Ta4Au (space group #69), -1% biaxial strain in the (010) plane
functional: DFT-r2SCAN
average volume per atom: 17.6 Å³ per atom

AgCu2AsTe4 (space group I-42m)
functional: DFT-PBEsol
min. optical phonon freq. at Γ (imag. as negative): 37.09 cm⁻¹

TaPbSe2 (space group #187)
functional: MS-PBEl
average volume per atom: 24.6 Å³ per atom
observed: volume = 23.96 Å³/atom (diffraction)

SiO2 (space group #33)
functional: PET-OMAD-S (machine-learned potential)
VRH shear modulus G: 31.62 GPa
Young's modulus (Voigt–Reuss–Hill average): 57.74 GPa
polycrystalline Poisson's ratio ν (Hill average): -0.087
polycrystalline longitudinal sound velocity: 5.170 km/s
transverse acoustic velocity v_T in polycrystalline form: 3.799 km/s
θ_D from elastic constants: 492.3 K
observed: SiO2 (P3221): Young's modulus = 95.6 GPa (single crystal, Hill average of measured single-crystal constants); SiO2 (amorphous): Poisson's ratio = 0.164, longitudinal speed of sound = 6 km/s (fused quartz); SiO2 (amorphous, fused quartz): shear modulus = 31 GPa (293 K); SiO2 (phase not stated): Debye temperature = 586 K (single crystal); SiO2 (quartz, P3121): transverse speed of sound = 3850 m/s (single crystal, 0° Y-cut thickness shear, constant field)

LiBSnO4 (space group #82)
functional: LAK
calculated band-gap energy: 3.74 eV

LaAu2ZnSn (space group #22)
functional: DFT-PBEsol
DOS within ~0.4 eV of E_F: 0.506 states/eV per atom
Γ-point frequency of the computational cell's topmost phonon branch: 184.8 cm⁻¹

Sc3SbGa4O12 (space group P2)
functional: DFT-HSE06
formation energy: -2.46 eV per atom

half-Heusler TiCoAs (space group F-43m)
functional: SCAN
formation energy: -0.92 eV per atom

Pd2AgSn (space group #123), on the lattice of Au2AgSn
functional: DFT (LDA)
DOS within ~0.2 eV of E_F: 0.413 states/eV per atom

L12 Ni3Co (space group #221)
functional: EAM (force field)
average volume per atom: 11.0 Å³ per atom

Y3SbTe2 (space group #164)
functional: DFT-HSE06
calculated band-gap energy: 0.00 eV

ordered Cd0.5Zn0.5Sc (space group #123)
functional: DFT-r2SCAN
average volume per atom: 20.1 Å³ per atom

CaLa2Zn3 (space group #123)
functional: DFT-r2SCAN
DOS within ~0.2 eV of E_F: 0.775 states/eV per atom
Drude plasma energy ħω_p averaged over directions: 3.501 eV
in-plane Drude plasma frequency: 3.559 eV
unscreened plasma frequency along c: 3.383 eV
product of resistivity and electron mean free path, averaged over directions: 18.66 10⁻¹⁶ Ω m²
ρλ figure of merit for basal-plane transport: 17.67 10⁻¹⁶ Ω m²

Ti2NbSi2 (space group #127), +3% uniaxial strain along [110]
functional: r2SCAN+SOC
average volume per atom: 15.5 Å³ per atom

Ca2MgTe3 (space group #164)
functional: WC
formation energy: -1.38 eV per atom

FeCoSi2 (space group P4/mmm)
functional: MACE-MPA-0 (machine-learned potential)
formation energy: -0.52 eV per atom